Calculated properties

Compound; Symmetry; Case; Functional; Remark; Result; expt.
MgAl4O7; C2/c; neutral aluminum interstitial, supercell size: 48 atoms; HSE; -; "computed largest gap near EF 2.307 eV; computed energy gap between occupied and unoccupied states 1.500 eV; total magnetic moment per cell 1 Bohr magnetons; largest on-site spin moment 0.090 Bohr magnetons"; -
Fr3TeSe; P-6; neutral vacant selenium site, supercell size: 30 atoms; DD-r²SCANH; -; "computed largest gap near EF 2.806 eV; computed energy gap between occupied and unoccupied states 2.806 eV"; -
sodium tellurite (Na2TeO3); P2_1/c; sulfur atom occupying an oxygen lattice site (site 3 of 3), 1 out of 24; B3LYP; -; "computed largest gap near EF 4.742 eV; computed energy gap between occupied and unoccupied states 4.742 eV"; -
KNa2Ag3P2; R-3m; lead atom occupying a silver lattice site, 1 out of 12; HSE; -; "computed largest gap near EF 0.498 eV; computed energy gap between occupied and unoccupied states 0.000 eV"; -
cubic magnesium silicide; -; chromium atom occupying a magnesium lattice site, 1 out of 32; HSE; -; "computed largest gap near EF 0.271 eV; computed energy gap between occupied and unoccupied states 0.000 eV; total magnetic moment per cell 4 Bohr magnetons; largest on-site spin moment 3.924 Bohr magnetons"; undoped Mg2Si (Fm-3m): band gap 0.77 eV (extrapolated to 0 K)
AgCuHgGeS4; I-4; nickel atom occupying a copper lattice site, 1 out of 4; HSE; -; "computed largest gap near EF 0.683 eV; computed energy gap between occupied and unoccupied states 0.683 eV; total magnetic moment per cell 1 Bohr magnetons; largest on-site spin moment 0.920 Bohr magnetons"; -
scheelite-type LuVO4; I41/a; Ti substituting for V, 1 in 4; HSE; doubtful: a hybrid seldom loses a moment, so this one has probably kept a false state from its start; "computed largest gap near EF 3.866 eV; computed energy gap between occupied and unoccupied states 0.000 eV; total magnetic moment per cell 0.000 Bohr magnetons; largest on-site spin moment 0.000 Bohr magnetons"; undoped LuVO4 (I41/amd): band gap 3.8 eV (single crystal)
Cs3CdCl5; I4/mcm; -; r²SCAN; -; "computed largest gap near EF 4.161 eV; computed energy gap between occupied and unoccupied states 4.161 eV"; -